First-principles data

crystal & space group & method & remark & result & experimental value \\
\hline
NaCl(100) (Fm$\bar{3}$m) on a SrTiO$_{3}$(100) (Pm$\bar{3}$m) substrate & - & r2SCAN+rVV10 & - & work of separation 1.10 J/m²; minimum interfacial distance 2.53 Å; interfacial dipole 0.293 eV & - \\
TbMg(110) (Pm$\bar{3}$m) on a W(100) (Im$\bar{3}$m) substrate, lattice match 4 & - & r2SCAN+rVV10 & - & work of separation 4.11 J/m²; minimum interfacial distance 2.85 Å; contact potential difference (CPD) -0.669 eV & - \\
HfSiO$_{4}$ with a Zr$_{3}$Sn overlayer & - & r2SCAN meta-GGA & a learned potential made the glass; this method failed a lab check: effective work function on HfO₂ & effective work function 4.03 eV & - \\
LaGe/SiGe(110) contact & - & r2SCAN with HSE06 band edges & - & n-type barrier height 0.700 eV; p-type barrier height 0.334 eV & - \\
Li$_{3}$TaO$_{4}$(001) (C2/c) on a MgO(100) (Fm$\bar{3}$m) substrate & - & r2SCAN+rVV10 & - & work of separation 2.18 J/m²; minimum interfacial distance 2.04 Å; interfacial dipole 0.935 eV & - \\
F-43m VFeSb(110) on Pn-3m Cu2O(110) & - & r2SCAN+rVV10 with HSE06 band edges & - & VBM of VFeSb relative to Cu$_{2}$O 0.440 eV; CBM of VFeSb relative to Cu$_{2}$O -0.0670 eV & - \\
L10 PdAg & P4/mmm, no. 123 & r2SCAN meta-GGA & - & volume 16.0 Å3/atom & - \\
Fm-3m ScSe(100) on Fm-3m Co2FeAl(100) & - & r2SCAN+rVV10 & - & work of separation 2.50 J/m²; minimum interfacial distance 2.43 Å; contact potential difference (CPD) -1.30 eV & - \\
Cu(001) on SrO-ended SrTiO3(001) (cubic perovskite structure) & - & r2SCAN+rVV10 & this method failed a lab check: a work of adhesion's change between two substrates & work of separation 0.970 J/m²; effective work of adhesion min(W$_{sep}$, 2γ_metal) 0.968 J/m²; Young's contact angle 121 degrees & - \\
TiNb$_{3}$O$_{6}$(11$\bar{2}$0) (R$\bar{3}$) on a LaNbO$_{4}$(110) (C2/c) substrate, lattice match 2 & - & r2SCAN+rVV10 & - & work of separation 0.723 J/m²; minimum interfacial distance 2.03 Å; interfacial dipole 0.888 eV & - \\
alpha-GeTe & - & r2SCAN+D4 & - & volume 28.0 Å3/atom & GeTe (Fm-3m): volume 27.27 Å³/atom (diffraction) \\
GaAs/Al$_{0.4375}$Ga$_{0.5625}$As$_{0.5625}$P$_{0.4375}$ heterojunction on a (001) GaAs substrate & - & HSE06 with spin–orbit coupling & - & CBM of Al$_{0.4375}$Ga$_{0.5625}$As$_{0.5625}$P$_{0.4375}$ relative to GaAs 0.177 eV; VBM of GaAs relative to Al$_{0.4375}$Ga$_{0.5625}$As$_{0.5625}$P$_{0.4375}$ 0.383 eV; calculated E$_{g}$(GaAs) 1.30 eV; calculated E$_{g}$(Al$_{0.4375}$Ga$_{0.5625}$As$_{0.5625}$P$_{0.4375}$) 1.86 eV & - \\
TaN(10$\bar{1}$0) (P$\bar{6}$m2) on a BaNb$_{4}$O$_{6}$(100) (P4/mmm) substrate, lattice match 2 & - & r2SCAN+rVV10 & - & work of separation 3.15 J/m²; minimum interfacial distance 2.24 Å; contact potential difference (CPD) 2.12 eV & - \\
Si$_{0.9375}$Ge$_{0.0625}$/Si heterojunction on a (001) Si substrate & - & HSE06 with spin–orbit coupling & - & CBM of Si relative to Si$_{0.9375}$Ge$_{0.0625}$ -0.0164 eV; VBM of Si$_{0.9375}$Ge$_{0.0625}$ relative to Si 0.0662 eV; calculated E$_{g}$(Si$_{0.9375}$Ge$_{0.0625}$) 1.07 eV; calculated E$_{g}$(Si) 1.12 eV & - \\
ZrRu(111) (Pm$\bar{3}$m) on a Bi$_{2}$OS$_{2}$(001) (P4/nmm) substrate & - & r2SCAN+rVV10 & this method failed a lab check: work of separation & work of separation 2.65 J/m² & - \\
CsBr(110) (Pm$\bar{3}$m) on a TaRuSb(110) (F$\bar{4}$3m) substrate & - & r2SCAN+rVV10 with HSE06 band edges & - & VBM of CsBr relative to TaRuSb -3.78 eV; CBM of CsBr relative to TaRuSb 0.535 eV & - \\